Q: What does GW (G₀W₀@r²SCAN) give for orthorhombic Al4GaSb4As (Imm2)?
A: The computed lowest direct band-gap energy E_dir is 1.477 eV.

Q: What does BLYP give for monoclinic disilicon trioxide (P21/c)?
A: The computed lowest direct band-gap energy E_dir is 1.295 eV.

Task: estimate the hybrid DFT (HSE06) result for monoclinic Sr5CdO6 (C2/m).
Answer: computed lowest direct band-gap energy E_dir 4.201 eV

Task: estimate the evGW0@r²SCAN result for RbMgAuSe2 (Cmme) (on the lattice of RbMgAuTe2).
Answer: computed lowest direct band-gap energy E_dir 3.437 eV

Task: estimate the DSH result for monoclinic ScBrI2 (C2/m) (P = 3 GPa).
Answer: computed lowest direct band-gap energy E_dir 2.844 eV

Q: What does DFT (r2SCAN) give for CaPbO2S (P4mm) (on the lattice of CaSnO2S)?
A: The computed lowest direct band-gap energy E_dir is 0.449 eV.

Task: estimate the RS-DDH+SOC result for monoclinic BiInSb2S6 (Cm) (P = 2 GPa).
Answer: computed lowest direct band-gap energy E_dir 1.088 eV

Task: estimate the HSE03 result for orthorhombic CdZnTe2 (Pmn21).
Answer: computed lowest direct band-gap energy E_dir 1.567 eV

Task: estimate the r²SCAN+D3(BJ) result for ScVO4 (C2/m).
Answer: computed lowest direct band-gap energy E_dir 2.745 eV
When ScVO4 (I41/amd) is measured, the optical gap is 3.49 eV (77 K, lowest band of the luminescence excitation spectrum).

Task: estimate the HISS result for trigonal HfPt2Se5Te (P3m1).
Answer: computed lowest direct band-gap energy E_dir 1.432 eV

Q: What does WC give for orthorhombic InGa3N4 (Amm2)?
A: The computed lowest direct band-gap energy E_dir is 0.784 eV.
Experimentally, In0.25Ga0.75N (alloy, wurtzite, P63mc) has a band gap of 2.71 eV (film, spectroscopic ellipsometry).

Task: estimate the r²SCAN+D3(BJ) result for monoclinic hafnium triselenide (P21/m) ((001) biaxial strain, ε = -0.5%).
Answer: computed lowest direct band-gap energy E_dir 0.766 eV